Simulation summary

compound	symmetry	system	functional	remark	result	expt.
hafnium tungsten oxide (HfWO4)	P21/c	uniaxially strained by -0.5% along [010]	DFT-PBE	-	density of states within about 0.4 eV of the Fermi level 0.598 states/eV per atom; energy relative to the unstrained cell 0.112 meV/atom; uniaxial stress, positive in tension -0.556 GPa	-
gold bismuth oxide (AuBiO2)	P4mm	at the lattice parameters of AgBiO2	optB88-vdW	-	calculated band gap 0.00 eV	-
ordered Sn0.5Si0.5O2	I41md	-	HSE06+D3(BJ)-ATM	-	calculated smallest direct gap 4.313 eV	-
Mn3Ag2Al5 intermetallic	P4/mmm	-	DFT (LDA)	-	net magnetic moment 0.63 μB per atom	-
diamond-cubic Ge	-	-	DFT (LDA)	-	bulk modulus 71 GPa	bulk modulus 77.2 GPa
LaH2Cl	P6/mmm	-	DFT-PBEsol	-	formation energy -1.20 eV per atom	-
lead zirconium niobium oxide (Pb3ZrNb2O9)	P4mm	+1.6% axial strain along [001] at fixed cross-section	DFT-PBE	-	density of states within about 0.4 eV of the Fermi level 0.296 states/eV per atom	-
ferroelectric NbLiO3	-	-	PBE0@PBE	-	calculated band gap 6.16 eV	optical gap 3.72 eV (single crystal, undoped)
GeSb2S2Te2	Cm	under 0.5 GPa pressure	DFT-PBEsol	-	volume 27.5 Å³ per atom	-
Al2Y2BN5	R3m	at the lattice parameters of Sc2Al2BN5	DFT-PBE	-	mean distance to the nearest neighbour 1.815 Å; mean distance from the Y site to its 4 nearest neighbours 2.114 Å	-
Co2NiAl intermetallic	Pmmm	-	DFT-PBEsol	-	net magnetic moment 0.65 μB per atom	-
wurtzite CdS	-	-	AM05	-	lowest optical phonon at the zone centre (negative if imaginary) 46.83 cm⁻¹	-
tantalum zirconium carbide (TaZrC2)	R-3m	-	DFT-r2SCAN	-	density of states within about 0.2 eV of the Fermi level 0.226 states/eV per atom	-
Ti2CO2	I-4m2	under 12 GPa pressure	DFT-PBE	-	volume 11.4 Å³ per atom	-
ordered Cd0.75Zn0.25S	P3m1	-2.4% (0001) biaxial strain	DFT-PBE	-	mean electron effective mass 0.13 electron masses	-
Al2Cu intermetallic	P-3m1	+4.5% biaxial (11-20) strain at constant perpendicular cell length	DFT-PBEsol	-	density of states within about 0.2 eV of the Fermi level 0.264 states/eV per atom; mean Fermi velocity 10.31 10⁵ m/s; energy relative to the unstrained cell 41.49 meV/atom; mean in-plane stress, positive in tension 9.266 GPa	-
SiGe	P63mc	started as P63mc	DFT-PBE	-	lattice constant a 3.950 Å; lattice constant c 19.59 Å; density 3.789 g/cm³; mean distance to the nearest neighbour 2.422 Å; shortest distance from Si to another atom 2.403 Å	-
Th2Cu intermetallic	I4/mcm	-	DFT-PBEsol	without LO-TO splitting	highest zone-center phonon frequency 146 cm⁻¹	-
lanthanum manganese titanium oxide (La2MnTiO6)	P4/mmm	-	CHGNet 0.3.0 (machine-learned potential)	-	lowest optical phonon at the zone centre (negative if imaginary) -164.3 cm⁻¹	-
ZnBa2TeO6	Fm-3m	-	DFT-PBEsol	doubtful	mean electronic relative permittivity 5.043; long-wavelength refractive index (mean over directions) 2.246	-
Au	Fm-3m	-	SevenNet-l3i5 (machine-learned potential)	-	volume 18.1 Å³ per atom	volume 16.88 Å³/atom (293 K, diffraction)
tungsten phosphide (W2P)	I41/amd	-	revPBE	-	density of states within about 0.2 eV of the Fermi level 1.263 states/eV per atom	-
palladium nickel silicide (Pd3Ni5Si8)	Cm	uniaxially strained by +3% along [001]	DFT-PBE	-	lattice constant a 10.98 Å; lattice constant b 6.542 Å; lattice constant c 8.165 Å; density 6.480 g/cm³; mean distance to the nearest neighbour 2.342 Å; shortest distance from Si to its first shell of neighbours 2.267 Å	-
TaTiSiGe	Pmmm	-	DFT-PBEsol	-	density 8.818 g/cm³; mean distance to the nearest neighbour 2.579 Å; lattice constant a 3.571 Å; lattice constant b 4.606 Å; lattice constant c 7.544 Å; mean distance from the Ta site to its 12 nearest neighbours 2.853 Å	-
indium gallium zinc oxide (InGaZnO4)	R3m	uniaxially strained by -0.5% along [11-20]	DFT-PBEsol	-	mean transverse strain 0.176 %	-
EuGe2-type CaSi2	P-3m1	-2.25% biaxial (11-20) strain at constant perpendicular cell length	DFT (LDA)	without LO-TO splitting	highest zone-center phonon frequency 469 cm⁻¹	unstrained CaSi2 (layered Zintl phase, R-3m): highest zone-centre phonon 415 cm⁻¹ (powder, Raman spectroscopy)
In2Ga3AlSb6	P3m1	-	PET-OMAD-S+D3(BJ) (machine-learned potential)	-	bulk modulus 51 GPa	-
barium palladium manganese oxide (Ba3PdMnO6)	R-3c	-	DFT-r2SCAN	-	largest spin moment on one atom 4.490 μB	-
rubidium silver copper bromide (RbAgCuBr4)	I-4m2	-	DFT-PBEsol	-	density 3.991 g/cm³; mean distance to the nearest neighbour 2.595 Å; lattice constant a 7.125 Å; lattice constant c 9.450 Å; mean distance from the Ag site to its 4 nearest neighbours 2.621 Å	-
ordered W0.5Mo0.5S0.5Se1.5	P3m1	+4.5% shear, axes [1-100] and [11-20]	r²SCAN+rVV10	-	hole mass (harmonic mean over directions) 0.844 m_e; energy relative to the unstrained cell 9.943 meV/atom; shear stress 3.525 GPa	-
ZnLaSbSe	P4/nmm	-	DFT-PBE	doubtful	density of states within about 0.2 eV of the Fermi level 0.185 states/eV per atom	-
L10 GaTi	-	-	PW91	-	calculated band gap 0.00 eV	-